Computed values

ZrPtSi4 (Amm2), at 3 GPa
functional: WC
near-Fermi-level density of states (DOS, window half-width ≈ 0.2 eV): 0.461 states/eV per atom

PtNiGeSi (Pm), -1.2% biaxial strain in the (001) plane
functional: PBE
near-Fermi-level density of states (DOS, window half-width ≈ 0.2 eV): 0.376 states/eV per atom
total energy per atom referenced to zero strain: 3.128 meV/atom
direction-averaged in-plane stress σ_ip (positive for tension): -2.859 GPa

IrPtO₄ (Pmmm, orthorhombic), -1.5% equibiaxial strain in (001)
functional: PBE
a-axis length: 3.165 angstrom
unit-cell parameter b: 6.343 angstrom
c lattice constant: 6.513 angstrom
mass density: 11.46 g/cm3
mean nearest-neighbour distance: 1.978 angstrom
smallest first-neighbour distance of platinum: 1.968 angstrom

In₄N₃As (Pmm2, orthorhombic), at 5 GPa
functional: PBEsol
volume per atom: 17.3 Å3/atom

purple gold (AuAl₂), +1.5% [001] uniaxial strain
functional: r2SCAN
remark: without LO-TO splitting
highest Γ-point phonon frequency: 268 cm⁻¹

GaS, atomically thin sheet
functional: PBEsol
valence band maximum below the vacuum level: 6.31 eV

TiPBr (P3m1, trigonal), -1% equibiaxial strain in (0001)
functional: PBE+D3(BJ)
lattice strain Δd/d_0 of the (0001) planes: 0.325 %

HfTa2 (Fd-3m), on the lattice of HfV2
functional: revPBE
remark: without LO-TO splitting
highest Γ-point phonon frequency: 317 cm⁻¹

Ru2GeSi (Pmc21)
functional: r2SCAN
near-Fermi-level density of states (DOS, window half-width ≈ 0.2 eV): 0.666 states/eV per atom

Ta₃VO₁₀ (Amm2, orthorhombic), -1.6% equibiaxial strain in (001)
functional: r2SCAN
volume per atom: 15.9 Å3/atom

Sr₂RuNbO₆ (P4/mmm, tetragonal), at 1.5 GPa
functional: r2SCAN
near-Fermi-level density of states (DOS, window half-width ≈ 0.2 eV): 0.122 states/eV per atom
spin polarisation near the Fermi level: -94.70 %
maximum spin magnetic moment on a single atom: 0.609 μB

SrBi₂Te₄, atomically thin sheet
functional: r2SCAN
valence band maximum below the vacuum level: 5.81 eV

Bi₂RuFeO₆ (R3, rhombohedral)
functional: MACE-MPA-0 (machine-learned potential)
remark: without LO-TO splitting
highest Γ-point phonon frequency: 394 cm⁻¹

Sr₆SiGeO₂ (Imm2, orthorhombic)
functional: HSE06@PBE
theoretical E_g: 0.64 eV

cubic BaZrO₃ (Pm3̄m, cubic)
functional: r2SCAN
remark: doubtful: it includes the strain energy of another functional's geometry
formation enthalpy: -3.65 eV per atom
experiment: formation enthalpy = -1779.5 kJ/mol, or -3.6886 eV/atom (298 K)

ordered ZnSe₀.₅Te₀.₅ (R3m, rhombohedral), +1% [0001] uniaxial strain
functional: Stillinger-Weber (force field)
volume per atom: 25.8 Å3/atom

FeBN₂ (P3̄m1, trigonal)
functional: rev-vdW-DF2
a-axis length: 2.622 angstrom
c lattice constant: 13.07 angstrom
mass density: 4.042 g/cm3
mean nearest-neighbour distance: 1.619 angstrom

HfSnO₄ (Cmmm, orthorhombic)
functional: HSE06@PBE
theoretical E_g: 3.91 eV

PbSe, atomically thin sheet, uniaxial ΔL/L_0 = -0.5% along the in-plane direction orthogonal to a shortest lattice vector
functional: PBEsol
electron affinity χ: 3.31 eV

Nb₂CN (P3m1, trigonal), +2.4% [11̄00] uniaxial strain
functional: PET-OMat-S (machine-learned potential)
remark: doubtful: it relaxed to a cell whose proportions differ from the given one's by over 8%
total energy per atom referenced to zero strain: 2.904 meV/atom
uniaxial stress (tension positive): 2.604 GPa

ordered Sn₀.₂₅Ge₀.₇₅O₂ (Immm, orthorhombic), +2.4% uniaxial deformation along [010], cell otherwise fixed
functional: HSE06@PBE
theoretical minimum direct band gap: 2.723 eV

beta-Y₂Si₂O₇ (C2/m, monoclinic), +1.5% [010] uniaxial strain
functional: r2SCAN+D3(BJ)
remark: without LO-TO splitting
highest Γ-point phonon frequency: 1095 cm⁻¹

Zr₃Si₃N₈ (R3, rhombohedral), lattice parameters set to Ge₃Si₃N₈ values
functional: LDA
theoretical minimum direct band gap: 1.671 eV

zinc-blende BP (F-43m)
functional: HSE06@PBE
theoretical E_g: 1.99 eV
experiment: band gap = 2.1 eV

TiMoN₂ (P6̄m2, hexagonal), +1% [0001] uniaxial strain
functional: PBE
volume per atom: 10.0 Å3/atom

SrCaTi₂O₆ (Cmmm, orthorhombic), +2% biaxial (001) strain at constant perpendicular cell length
functional: SevenNet-l3i5 (machine-learned potential)
total energy per atom referenced to zero strain: 10.69 meV/atom
direction-averaged in-plane stress σ_ip (positive for tension): 6.901 GPa

RbGaH4 (I-4m2)
functional: PBEsol
harmonic mean of the directional hole effective masses: 0.926 m_0

SrCdF₄ (R3̄m, rhombohedral), at 8 GPa
functional: PBEsol
relative volume variation: -7.190 %

cubic In₂Ge₂O₇
functional: PBEsol
theoretical E_g: 1.31 eV
experiment: In2Ge2O7 (C2/m): band gap = 4.43 eV

TiSiC₂ (R3m, rhombohedral), +0.8% [0001] uniaxial strain
functional: PBE
harmonic mean of the directional hole effective masses: 1.456 m_0
total energy per atom referenced to zero strain: 0.735 meV/atom
uniaxial stress (tension positive): 2.550 GPa

Al₃PAs₂ (Imm2, orthorhombic)
functional: PBE
largest P–ligand distance in the first coordination shell: 2.411 angstrom

ZrPtS₂Se₂, atomically thin sheet, uniaxial ΔL/L_0 = +1.5% along the in-plane direction orthogonal to a shortest lattice vector
functional: HSE06@PBE
theoretical minimum direct band gap: 1.564 eV